Calculated properties

compound & symmetry & system & method & remark & volume per atom [Å³/atom] & experiment \\
\hline
Ni5In & Cmmm & - & HSE06 hybrid DFT & doubtful: it relaxed to a cell whose proportions differ from the given one's by over 8% & 12.6 & - \\
orthorhombic BiY2SbO8 & Cmmm & - & DFT-LDA & - & 13.3 & - \\
hexagonal MgCaSi & P63mc & - & PET-OMAD-S (machine-learned potential) & - & 22.2 & MgCaSi (Pnma): volume = 22.68 Å³/atom (100 K, diffraction) \\
cubic ordered Zr0.75Ti0.25 & Pm-3m & - & PET-OMAD-S (machine-learned potential) & - & 20.9 & - \\
orthorhombic InCdRh & Imma & - & DFT-LDA & - & 20.0 & - \\
cubic MgBa3O4 & Pm-3m & - & HSE06 hybrid DFT & - & 19.0 & - \\
monoclinic ScCdCuS3 & Cm & - & SevenNet-l3i5 (machine-learned potential) & - & 23.0 & - \\
cubic Ca4O3 & P-43m & - & DFT-LDA & - & 20.0 & - \\
monoclinic Bi3CuO6 & P2/m & - & r²SCAN-L & - & 14.7 & - \\
orthorhombic Ga6InAs5Sb2 & Imm2 & at p = 4.5 GPa & DFT (PBEsol) & - & 23.5 & - \\
tetragonal Al2S2Se & I41md & - & HSE06 hybrid DFT & - & 24.7 & - \\
cubic Pt3Nb & Pm-3m & (001) biaxial strain, ε = +1% & CHGNet 0.3.0 (machine-learned potential) & - & 16.1 & unstrained Pt3Nb (P21/m): volume = 15.35 Å³/atom (diffraction) \\
tetragonal In3PtLa & I4mm & (001) biaxial strain, ε = +2% & optB88-vdW & - & 25.7 & - \\
PbSn5Se6 & C2/m & - & DFT (PBEsol) & - & 26.6 & - \\
hexagonal Rh6MgSi4 & P-6m2 & - & BLYP & - & 15.0 & - \\
hexagonal CuTa & P-6m2 & - & DFT-LDA & - & 14.6 & - \\
Mn2CoAl & F-43m & - & PET-OMat-S+D3(BJ) (machine-learned potential) & - & 11.3 & - \\
cubic ZnPtAuHf & F-43m & - & HISS+SOC & - & 16.8 & - \\
Ni5GeGa & P4/mmm & - & r²SCAN+rVV10 & - & 11.9 & - \\
tetragonal NbGe2 & I4/mmm & - & SCAN & - & 16.0 & - \\
Nb5Mo3 & P4/mmm & +2% biaxial strain in the (100) plane & DFT (PBEsol) & - & 17.0 & - \\
tetragonal AlInHgTe4 & I-4 & - & DFT (PBEsol) & - & 33.3 & - \\
triclinic SnCaBa & P-1 & - & DFT (PBEsol) & - & 37.2 & - \\
monoclinic CoFe2Ge & C2/m & - & r²SCAN+rVV10 & - & 12.1 & - \\